formula, space group, system, expt., theory, calculated bandgap energy [eV]
Ti2NbGe3, P-6m2, -, -, MS0, 0.00
Ga2LaCaSi2, P-3m1, -, -, r2SCAN+SOC, 0.00
Hf3ZrC4, Cmmm, using the ZrTa3C4 cell parameters, -, HSE06, 0.00
SnBaF4, Amm2, -, -, HSE06, 4.26
Sr2BaS3, Immm, -, -, r2SCAN, 2.75
AlZr2Ag, P4/mmm, using the MgZr2Al cell parameters, -, r2SCAN+rVV10, 0.00
Ta4Nb4MnFe, Cmmm, +1.6% uniaxial strain along [010], -, HSE06, 0.00
AuSnSb, P213, -, -, sX-LDA, 0.00
1T-MoTe2, P-3m1, using the VTe2 cell parameters, "unstrained MoTe2 (2H, P63/mmc): band gap = 0.88 eV (300 K, infrared measurement at ambient conditions)", HSE06, 0.00
CuAuNi2, Cmmm, -, -, HSE06, 0.00
Ge5C3, Cm, "(001) plane strained biaxially by +2%, remaining dimensions unchanged", -, r2SCAN, 0.00
La4SnGe3, Cm, -, -, HSE12s, 0.00
2H-YCuO2, P63/mmc, +3.6% shear strain between [11-20] and [1-100], unstrained YCuO2 (phase not stated): optical gap = 3.5 eV, r2SCAN, 2.88
ZnHg2MgSe4, R3m, -, -, HSE06, 0.94
Ga3AlPAs3, Amm2, -, -, HSE06, 1.73
GeO2, Pna2_1, -, "GeO2 (rutile, P42/mnm): band gap = 4.68 eV (10 K, optical absorption)", HSEsol, 5.53
Pt3KCsSe4, Fmm2, -, -, HSE06, 2.16
SnSi3O8, Immm, using the SnGe3O8 cell parameters, -, DD-RSH-CAM+SOC, 5.54
SnZnNa2STe3, Cm, using the Ag2ZnSnSTe3 cell parameters, -, optB88-vdW, 0.21
SiSSe, Ima2, "(010) plane strained biaxially by +2%, remaining dimensions unchanged", -, r2SCAN+D3(BJ), 2.65
theta-MnN, I4/mmm, +0.8% biaxial strain in the (001) plane, -, SCAN, 0.00
TiHf2SiO8, I-4m2, -, -, PBEsol, 3.76
Al3NPSb, Cm, -, -, MS-B86bl, 0.00
Ni3MgS4, P-43m, -, -, HSE06, 0.00